PBE run on tetragonal Ru-Ni-Al compound RuNi6Al (#123), -0.8% uniaxial strain along [110] finished: mean atomic volume = 11.6 Å³ per atom
PBE+D3(BJ) run on orthorhombic calcium magnesium hydride CaMg3H8 (#71), at 1.5 GPa finished: mean atomic volume = 10.8 Å³ per atom
PBE run on B1 ScN, -3% biaxial strain in the (001) plane finished: mean atomic volume = 11.0 Å³ per atom [measured: unstrained ScN (Fm-3m): volume 10.94 Å³/atom (diffraction)]
r²SCAN run on Mg3FeB8 (Cmmm), +0.5% biaxial strain in the (001) plane (remark: doubtful) finished: mean atomic volume = 9.1 Å³ per atom
LDA run on WC-type VC, -2% biaxial strain in the (0001) plane finished: mean atomic volume = 8.6 Å³ per atom [measured: unstrained VC (Fm-3m): volume 9.14 Å³/atom (diffraction)]
MACE-MPA-0 (machine-learned potential) run on monoclinic Ta2SbAsS10 (#6), at 10 GPa finished: mean atomic volume = 18.4 Å³ per atom
SevenNet-0 (machine-learned potential) run on Ta2NbC3 (P-3m1) finished: mean atomic volume = 11.3 Å³ per atom
AM05 run on trigonal titanium molybdenum nitride TiMoN2 (#156) finished: mean atomic volume = 9.6 Å³ per atom